Sn3SiCGe3 [Amm2]
functional: mBEEF
DOS within ~0.4 eV of EF: 0.189 states/eV per atom

BeGePAs [Cc]
functional: HSEsol+SOC
theoretical band-gap energy: 1.24 eV

ordered Cd₀.₄Hg₀.₆S₀.₄Te₀.₆ [R3m]
functional: DFT-r2SCAN
formation energy: -0.37 eV/atom

CuAl3P2S2 [P-4m2]
functional: r2SCAN+D3(BJ)-ATM
formation energy: -0.86 eV/atom

Ga₄AlAs₃N₂ [C2]
functional: PBEsol+D3(BJ)
average volume per atom: 17.0 Å^3/atom

cadmium zinc selenide (CdZn₂Se₃) [Cc]
functional: HSE12
theoretical band-gap energy: 2.30 eV

Ti [Fddd]
functional: TM
average volume per atom: 17.1 Å^3/atom
expt.: Ti (P63/mmc): volume 17.64 Å³/atom (diffraction)

ordered TlCu₃Se₀.₅S₁.₅ [Cm]
functional: DFT (LDA)
remark: doubtful: the gap is so narrow that the bands may be inverted
effective mass of electrons: 0.32 mₑ

intermetallic CrNi₂ [Cmcm], on the lattice of WNi2
functional: r2SCAN+rVV10
DOS within ~0.2 eV of EF: 0.892 states/eV per atom

BiGaO2S [P4mm]
functional: r2SCAN+rVV10
hole effective mass mh* harmonically averaged over directions: 0.700 mₑ

CaNi2InZn2 [P-3m1], on the lattice of CaNi2AgZn2
functional: MACE-MPA-0 (machine-learned potential)
minimum optical phonon frequency ω_min at the Γ point (imaginary modes negative): 87.75 cm-1

stannite Cu₂ZnGeSe₄, -1% biaxial strain in the (001) plane
functional: DFT-HSE06
theoretical Eg (direct): 0.910 eV
strain energy per atom: 1.147 meV atom⁻¹
mean in-plane stress (negative in compression): -0.838 GPa
expt.: unstrained Cu2ZnGeSe4 (I-4): band gap 1.38 eV (powder, diffuse reflectance)

Fr₂MoOBr₅ [I4mm]
functional: HISS
average volume per atom: 36.5 Å^3/atom

Au₃SbSe₄ [I4̄2m]
functional: MS-PBEl
average volume per atom: 26.8 Å^3/atom

MgCuP [P63mc]
functional: DFT (LDA)
elastic Debye temperature θD: 432.8 K

Cu₂CaSnSe₃S [Cm]
functional: HSE03
effective mass of electrons: 0.20 mₑ

Cu₂Al₂SO₃ [Cm]
functional: optPBE-vdW
average volume per atom: 11.7 Å^3/atom

HfO2 [C2/m]
functional: DFT-r2SCAN
density: 8.038 g cm⁻³
average nearest-neighbor distance ⟨dNN⟩: 1.991 angstrom
lattice parameter along the a axis: 13.13 angstrom
unit-cell edge length b: 3.963 angstrom
c: 6.994 angstrom
conventional-cell β: 107.1 deg
expt.: HfO2 (phase not stated): density 10.108 g/cm³ (X-ray diffraction)

HfSeTe [P3m1], +2.4% uniaxial strain along [11-20]
functional: r2SCAN+D3(BJ)
average volume per atom: 28.4 Å^3/atom

Cs4Sr4AsPBi2 [I4mm]
functional: DFT-PBEsol
average volume per atom: 43.3 Å^3/atom

hafnium vanadium nitride (HfV₃N₄) [Pmm2]
functional: rSCAN
remark: doubtful: it includes the strain energy of another functional's geometry
formation energy: -1.38 eV/atom

D03 Cu₃Al, +2% uniaxial strain along [001]
functional: DFT-r2SCAN
DOS within ~0.2 eV of EF: 0.255 states/eV per atom
mean Fermi velocity ⟨vF⟩: 12.25 10⁵ m/s

manganese iron silicide (MnFeSi₈) [Cmmm]
functional: BEEF-vdW
remark: doubtful
maximum local spin moment: 0.525 Bohr magnetons

barium titanium manganese selenide (Ba₂TiMnSe₆) [P3̄m1], +2.25% biaxial strain in the (0001) plane, other dimensions held
functional: SevenNet-l3i5 (machine-learned potential)
remark: not the ground state
strain energy per atom: 6.382 meV atom⁻¹
mean in-plane stress (negative in compression): 1.623 GPa